With r²SCAN, we obtain for Sn₃CuAuCo (space group P3̄m1, No. 164) a cell volume per atom of 19 Å³ per atom. With HSE06, we obtain for Al₅NPAs₃ (space group R3m, No. 160) (under an applied pressure of 1.5 GPa) a cell volume per atom of 19 Å³ per atom. With r²SCAN, we obtain for Zr₂CuSb₃ (space group P4̄m2, No. 115) a cell volume per atom of 22 Å³ per atom. As measured, it has a volume of 22.51 Å³/atom (diffraction). Calculations on fcc Ar (space group Fm-3m) (+0.8% biaxial strain in the (111) plane) with rVV10 yield a cell volume per atom of 35 Å³ per atom. With PBEsol, we obtain for Ga2TeSe2 (space group P1) (+2.4% biaxial strain in the (001) plane) a cell volume per atom of 28 Å³ per atom. Experimentally, unstrained Ga2TeSe2 (I41md) has a volume of 28.26 Å³/atom (diffraction). Calculations on TaCrN₂ (space group Cm, No. 8) with MACE-MPA-0 (machine-learned potential) yield a cell volume per atom of 10 Å³ per atom. Calculations on NiPdGe₂ (space group P2₁/m, No. 11) with SevenNet-0 (machine-learned potential) yield a cell volume per atom of 15 Å³ per atom. Calculations on Al₃Ga₂O₈ (space group C2/m, No. 12) (-0.5% strain applied along the [100] axis) with MACE-MPA-0 (machine-learned potential) yield a cell volume per atom of 10 Å³ per atom. Calculations on Ti₂UO₆ (space group C2/m, No. 12) with PBEsol yield a cell volume per atom of 12 Å³ per atom. When Ti2UO6 (C2/m) is measured, the volume is 12.45 Å³/atom (diffraction). Calculations on Ga₄AuSb (space group R3̄m, No. 166) with PBEsol yield a cell volume per atom of 22 Å³ per atom. Calculations on rock-salt SnS (under an applied pressure of 4.5 GPa) with HSE06 yield a cell volume per atom of 23 Å³ per atom. Experiment gives SnS (Fm-3m) at ambient pressure a volume of 24.39 Å³/atom (diffraction). Calculations on ZnAuLaCa (space group F4̄3m, No. 216) with PBEsol yield a cell volume per atom of 24 Å³ per atom.